First-principles data

formula; symmetry; system; theory; remark; result; expt.
monoclinic ordered Sc0.6Al0.4N; #12; -; DFT-r2SCAN; doubtful: it includes the strain energy of another functional's geometry; energy of formation -1.79 eV per atom; -
cubic TiAg3; #221; Hf incorporated on the Ti sublattice, x_Hf = 25%; DFT-PBE; -; "density of states within about 0.4 eV of the Fermi level 1.538 states/eV per atom; net spin moment of the cell 0.022 μB; largest spin moment on one atom 0.006 μB; spin polarisation near the Fermi level 37.04 %"; -
orthorhombic TaTiO4; #65; -; DFT-PBE; -; "density of states within about 0.2 eV of the Fermi level 0.522 states/eV per atom; spin polarisation near the Fermi level 58.85 %; largest spin moment on one atom 0.400 μB"; -
PdS2; Pbca; -; DFT-PBEsol; doubtful: it includes the strain energy of another functional's geometry; energy of formation -0.33 eV per atom; formation enthalpy -19.4 kcal/mol (298 K)
ε-Ag3Sn; #59; -; DFT-PBE; -; "lattice constant a 4.877 Å; lattice constant b 6.059 Å; lattice constant c 5.258 Å; density 9.454 g/cm³; mean distance to the nearest neighbour 2.985 Å; shortest distance between two atoms 2.980 Å"; a = 2.99, c = 4.81 Å (on the paper's own axes), density 9.93 g/cm³ (Cu3Ti type (oP8))
RbCa2AsSe; I-4m2; Cl substituting for Se, 1 in 5; DFT-r2SCAN; -; "lattice constant a 5.025 Å; lattice constant c 16.07 Å; mean distance from the doped site to its 2 nearest neighbours 2.725 Å; change in volume per atom -0.061 %"; -
rhombohedral ordered AlP0.25As0.5Sb0.25; #160; -; DFT-PBEsol; -; "elastic constant C13 36.91 GPa; elastic constant C33 136.4 GPa; elastic constant C44 32.20 GPa; Poisson's ratio (Hill average) 0.272; Vickers hardness (empirical estimate) 5.606 GPa; longitudinal speed of sound in a polycrystal 5.747 km/s"; -
cubic lithium zinc phosphide (LiZnP); #216; neutral antisite Li on the Zn sublattice, 24-atom simulation cell; DFT-PBE; doubtful; "net spin moment of the cell 0.000 μB; largest spin moment on one atom 0.000 μB"; -
trigonal Co2NiSi6 (10-10) surface; #164; 9.9 Å thick layer; DFT-r2SCAN; -; calculated band gap 0.00 eV; -
hexagonal ordered Mg0.875Zn0.125; #187; -; PET-OMAD-S (machine-learned potential); -; energy of formation 0.00 eV per atom; -
rock salt hafnium nitride (001) surface; #225; 11.2 Å thick layer; PW91; -; density of states within about 0.2 eV of the Fermi level 0.316 states/eV per atom; -
delafossite copper gallium oxide (11-20) surface; #166; 4.5 Å thick layer; DFT-PBEsol; -; surface energy 1.17 J/m²; -
orthorhombic bismuth selenochloride (BiSeCl); #62; neutral Cl monovacancy, 24-atom simulation cell; DFT-PBEsol; -; "mean outward shift of the defect site's first shell of neighbours -0.146 Å; largest shift of a host atom 0.324 Å"; -
germanium phosphide (GeP); -; neutral Ge monovacancy (site 2 of 3) in a sheet, 36-atom simulation cell; DFT-PBEsol; doubtful: the moment doesn't fit the electron count, so bands are partly filled on this k-mesh; "net spin moment of the cell 0.999 μB; largest spin moment on one atom 0.708 μB"; -
cubic gallium phosphide; -; Si incorporated on the P sublattice, site fraction 1/16; DFT-PBEsol; -; substitution energy 1.69 eV; -
FeAl; Pm-3m; -; DFT-PBEsol; -; "density of states within about 0.2 eV of the Fermi level 1.098 states/eV per atom; mean Fermi velocity 3.092 10⁵ m/s; spin polarisation near the Fermi level -76.53 %; largest spin moment on one atom 0.778 μB"; ordered moment 0 μB (for Fe)
orthorhombic ordered Ge0.5Si0.5O2 (110) surface; #20; 10.0 Å thick layer; DFT-PBE; -; ionization potential 8.12 eV; -
monoclinic ZrSnSe4; #10; In incorporated on the Sn sublattice, site fraction 1/4; DFT-r2SCAN; doubtful; density of states within about 0.4 eV of the Fermi level 0.235 states/eV per atom; -
monoclinic SnGe2O6; #5; -; TPSS; -; mean electron mass 0.40 electron masses; -
monoclinic ordered Hf0.5Ti0.5O2 (001) surface; #13; 7.6 Å thick layer; r2SCAN+D3(BJ)-ATM; -; ionization potential 6.80 eV; -
A15 Mo3Os; #223; Ru incorporated on the Os sublattice, site fraction 1/8; SevenNet-l3i5 (machine-learned potential); -; substitution energy 0.05 eV; -
CsI3; Pnma; (001) surface, 5.0 Å film; DFT-r2SCAN; -; ionization potential 6.30 eV; -
tetragonal Sr2RuSnO6; #87; Ga incorporated on the Ru sublattice, site fraction 1/4; DFT-r2SCAN; doubtful: it includes the strain energy of another functional's geometry; substitution energy -2.89 eV; -
Cs3Mg3Br7Cl2; C2/m; -; DFT-r2SCAN; -; "hole mass (harmonic mean over directions) 1.338 m_e; energy of mixing from CsMgCl3 and CsMgBr3 in the R-3m structure 2.766 meV/atom"; -
monoclinic iron arsenic sulfide (FeAsS); #14; neutral antisite Fe on the S sublattice, supercell size: 36 atoms, reference: pure elements; MACE-MPA-0 (machine-learned potential); -; defect formation energy 3.26 eV; -
rhombohedral BiGaO3; #161; N incorporated on the O sublattice, x_N = 16.7%; DFT-PBE; -; "lattice constant a 5.579 Å; lattice constant c 14.21 Å; mean distance from the doped site to its 3 nearest neighbours 2.110 Å; change in volume per atom 1.596 %"; -
InGaN2; Pmc21; (010) surface, 11.7 Å film; PBE+D3; -; electron affinity 4.53 eV; -
MnFe2Co; P4mm; (110) surface, 4.0 Å film; PET-OMat-S (machine-learned potential); -; surface energy 2.45 J/m²; -
hexagonal ordered W0.5Mo0.5Ru3; #187; Ag incorporated on the Ru sublattice (site 1 of 2), x_Ag = 16.7%; DFT-r2SCAN; -; density of states within about 0.4 eV of the Fermi level 0.737 states/eV per atom; -
monoclinic Ru7Au; #12; pair in the close arrangement; GFN1-xTB (tight binding); -; interaction energy of the pair (negative for attraction) 0.144 eV; -
monoclinic ordered Sb2S1.5Te1.5; #8; 2D sheet, N = 2 layers; PBE+D3(BJ); -; cleavage energy 0.42 J/m²; -
trigonal LiAu2; #164; neutral native Li interstitial, Li-rich limit, 27-atom supercell under +1.2% (0001) biaxial strain ({111} of the parent cubic lattice); r2SCAN+SOC; doubtful: it includes the strain energy of another functional's geometry; defect formation energy 1.09 eV; -